Task: estimate the DFT (PBE) result for GdZnIn (space group P63mc).
Answer: maximum on-site magnetic moment 7.03 Bohr magnetons, J$_s$ 0.00 T, magnitude of the spin polarisation of the Fermi-level density of states 0.0 % and magnetic energy difference ΔE = E$_{other}$ − E$_{FM}$ (lowest-energy other order) -2 meV per magnetic atom

Task: estimate the hybrid DFT (HSE06) result for BeCr$_2$S$_4$ (space group #62).
Answer: maximum on-site magnetic moment 2.85 Bohr magnetons and J$_s$ 0.61 T

Q: What does DFT (r2SCAN) give for CoF$_2$ (cobalt fluoride) (space group #136)?
A: The maximum on-site magnetic moment is 2.59 Bohr magnetons, the J$_s$ is 0.00 T and the magnetic energy difference ΔE = E$_{other}$ − E$_{FM}$ (lowest-energy other order) is -16 meV per magnetic atom.
In the lab, CoF2 (P42/mnm) shows an ordered moment of 2.57 μB (rutile, powder, for Co, neutron diffraction).

Q: What does DFT (r2SCAN) give for ScCoH4 (space group Cmcm)?
A: The maximum on-site magnetic moment is 1.01 Bohr magnetons, the J$_s$ is 0.00 T, the magnitude of the spin polarisation of the Fermi-level density of states is 0.0 % and the magnetic energy difference ΔE = E$_{other}$ − E$_{FM}$ (lowest-energy other order) is -60.8 meV per magnetic atom.

Q: What does r²SCAN+U give for BiNiO$_3$ (bismuth nickelate) (space group #161)?
A: The maximum on-site magnetic moment is 1.42 Bohr magnetons, the J$_s$ is 0.20 T and the magnitude of the spin polarisation of the Fermi-level density of states is 100 %.
Experimentally, BiNiO3 (P-1) has an ordered moment of 1.76 μB (for Ni, 5 K, neutron powder diffraction).

Task: estimate the r²SCAN+U result for Ba2FeTiO6 (space group R-3m).
Answer: maximum on-site magnetic moment 4.04 Bohr magnetons, J$_s$ 0.00 T and magnetic energy difference ΔE = E$_{other}$ − E$_{FM}$ (lowest-energy other order) -6 meV per magnetic atom

Task: estimate the DFT (r2SCAN) result for CoPtO4 (space group Fdd2).
Answer: maximum on-site magnetic moment 0.35 Bohr magnetons, J$_s$ 0.20 T and magnitude of the spin polarisation of the Fermi-level density of states 100 %

Task: estimate the r²SCAN+U result for Ba$_2$VO$_4$ (space group #14) (remark: the magnetic order is undecided).
Answer: maximum on-site magnetic moment 0.69 Bohr magnetons, J$_s$ 0.00 T and magnetic energy difference ΔE = E$_{other}$ − E$_{FM}$ (lowest-energy other order) 0.0 meV per magnetic atom

Q: What does DFT (r2SCAN) give for Pd2PtAu (space group R-3m)?
A: The maximum on-site magnetic moment is 0.40 Bohr magnetons, the J$_s$ is 0.18 T, the magnitude of the spin polarisation of the Fermi-level density of states is 43 % and the magnetic energy difference ΔE = E$_{other}$ − E$_{FM}$ (lowest-energy other order) is 1 meV per magnetic atom.

Task: estimate the r²SCAN+U result for Cs$_2$NiCrCl$_6$ (space group #12) (remark: the magnetic order is undecided).
Answer: maximum on-site magnetic moment 3.45 Bohr magnetons, J$_s$ 0.08 T and magnetic energy difference ΔE = E$_{other}$ − E$_{FM}$ (lowest-energy other order) -9 meV per magnetic atom

Task: estimate the r²SCAN+U result for Co$_2$O$_3$ (cobaltic oxide) (space group #12).
Answer: maximum on-site magnetic moment 2.75 Bohr magnetons, J$_s$ 0.00 T and magnetic energy difference ΔE = E$_{other}$ − E$_{FM}$ (lowest-energy other order) -148 meV per magnetic atom

Q: What does r²SCAN+U give for AgFe2OF5 (space group Imma)?
A: The maximum on-site magnetic moment is 4.06 Bohr magnetons, the J$_s$ is 0.00 T and the magnetic energy difference ΔE = E$_{other}$ − E$_{FM}$ (lowest-energy other order) is -105 meV per magnetic atom.